1. NiPd3Co2 [#156], (11-20) surface plane, 3.9 Å slab: EAM (force field) E_surf 1.9 J/m^2
2. rutile TiO2 [P42/mnm]: SOGGA calculated maximum bandgap in the neighbourhood of the Fermi energy 1.841 eV, calculated HOMO-LUMO energy gap ΔEHL 1.841 eV; vs observed: band gap = 3.1 eV (rutile, nominal reported gap)
3. SrLaAuGe [F-43m], (110) surface, 7.9 Å film: hybrid DFT (HSE06) calculated Eg 0.0 eV
4. Sn6As2Se3S [#2], neutral vacancy on the arsenic sublattice (VAs), 36-atom simulation cell: DFT (r2SCAN) average outward movement of the atoms coordinating the defect site -0.006 Å, maximum atomic displacement in the host lattice 0.374 Å
5. SrO4Cl2, atomically thin sheet: DFT-PBEsol calculated maximum bandgap in the neighbourhood of the Fermi energy 2.762 eV, calculated HOMO-LUMO energy gap ΔEHL 2.762 eV
6. CoPt3 [Pm-3m]: DFT-PBEsol V/N 14 Å3/atom; vs observed: volume = 14.06 Å³/atom (diffraction)
7. Ti8Sn [I4/mmm], neutral Sn-on-Ti antisite (next to 1 Sn and 11 Ti), 27-atom cell: v2-sregTM electronic DOS in a window of about ±0.4 eV centered on the Fermi energy 1.236 states/eV per atom
8. Sn2TlAgCl6 [#1], neutral vacancy on the tin sublattice (VSn) (6-fold site), 30-atom supercell, elemental reference states: DFT (r2SCAN) (remark: doubtful: it includes the strain energy of another functional's geometry) energy of formation 1.3 eV
9. AlMnV4 [#123], (110) surface plane, 6.3 Å slab: PET-OMat-S (machine-learned potential) E_surf 2.5 J/m^2
10. Mo3W2S2Se8 [#8], atomically thin sheet, 2 layers thick: r2SCAN+D3(BJ) harmonic mean of the directional hole effective masses 1.233 m_0
11. TaMoB [Cmcm]: SevenNet-0 (machine-learned potential) ΔEf -0.6 eV/atom
12. Ga7P6As [Cm], Se substituting for P (site 1 of 6), 1 in 12: hybrid DFT (HSE06) calculated HOMO-LUMO energy gap ΔEHL 0.000 eV
13. NiCo3Ru2 [#156], (11-20) surface plane, 7.8 Å slab: HSEsol calculated Eg 0.0 eV
14. Ir3Co5Ti4 [#6]: v2-sregTM electronic DOS in a window of about ±0.4 eV centered on the Fermi energy 0.890 states/eV per atom
15. TiScSi [#129]: PET-OMat-S (machine-learned potential) (remark: without LO-TO splitting) highest Γ-point phonon frequency 313 cm-1
16. InRuNb6 [#200], neutral vacancy on the ruthenium sublattice (VRu), 32-atom simulation cell: DFT (r2SCAN) average outward movement of the atoms coordinating the defect site 0.039 Å, maximum atomic displacement in the host lattice 0.043 Å
17. Al4CrHf [#51]: HSE12 calculated Eg 0.0 eV
18. yttrium bromide (YBr3), neutral antisite bromine on the yttrium sublattice (BrY) in a sheet, 32-atom simulation cell: DFT (LDA) valence band maximum below the vacuum level 6.6 eV
19. Co2Fe3 [#139], (001) surface plane, 7.0 Å slab: PBEsol+DMFT calculated Eg 0.0 eV
20. Al2Ga3P5 [#44]: TPSS (remark: doubtful: it includes the strain energy of another functional's geometry) ΔEf -0.5 eV/atom
21. Sn2MnHf6 [#189], neutral vacancy on the hafnium sublattice (VHf) (13-fold site), 27-atom simulation cell: DFT (r2SCAN) (remark: doubtful: the average over energy may be far from the value at the Fermi level itself, and can even change the other way) electronic DOS in a window of about ±0.4 eV centered on the Fermi energy 0.792 states/eV per atom
22. stibioclaudetite (SbAsO3): r2SCAN+D3(BJ) calculated maximum bandgap in the neighbourhood of the Fermi energy 3.842 eV, calculated HOMO-LUMO energy gap ΔEHL 3.842 eV
23. Ga5Ir6Hf [#71], neutral interstitial hydrogen (H_i), 24-atom simulation cell: hybrid DFT (HSE06) electronic DOS in a window of about ±0.4 eV centered on the Fermi energy 0.195 states/eV per atom
24. Na5BrI4 [I4/mmm]: hybrid DFT (HSE06) calculated Eg 4.6 eV
25. TiS [P-6m2], O substituting for S, 1 in 18: r2SCAN+rVV10 electronic DOS in a window of about ±0.4 eV centered on the Fermi energy 0.256 states/eV per atom
26. MgHf2O5 [Cmcm], (001) surface, 15.5 Å film: optB88-vdW EA 1.6 eV
27. Ba2YB2O6Cl [P21/m]: hybrid DFT (HSE06) calculated maximum bandgap in the neighbourhood of the Fermi energy 5.807 eV, calculated HOMO-LUMO energy gap ΔEHL 5.807 eV
28. BiRh2La5 [#69], bismuth-site lead (PbBi), on 1 of 4 sublattice sites: WC (remark: doubtful: it includes the strain energy of another functional's geometry) substitutional energy 0.6 eV
29. Zr3SSe5 [#156], zirconium-site niobium (NbZr) (site 1 of 3), on 1 of 12 sublattice sites: SevenNet-0+D3(BJ) (machine-learned potential) substitutional energy 2.0 eV
30. Ni4Co3V [#139]: PBEsol+SOC electronic DOS in a window of about ±0.2 eV centered on the Fermi energy 1.183 states/eV per atom, highest spin magnetic moment among all atomic sites 1.681 Bohr magnetons, magnitude of the largest atomic orbital magnetic moment 0.088 Bohr magnetons
31. ScAsTe, (010) film, about 8 Å thick (on the ordered crystal's own axes), with Sb for the outermost As: hybrid DFT (HSE06) calculated Eg 0.0 eV
32. Ga3NiIr2Ti3 [#189]: r2SCAN+rVV10 electronic DOS in a window of about ±0.2 eV centered on the Fermi energy 0.227 states/eV per atom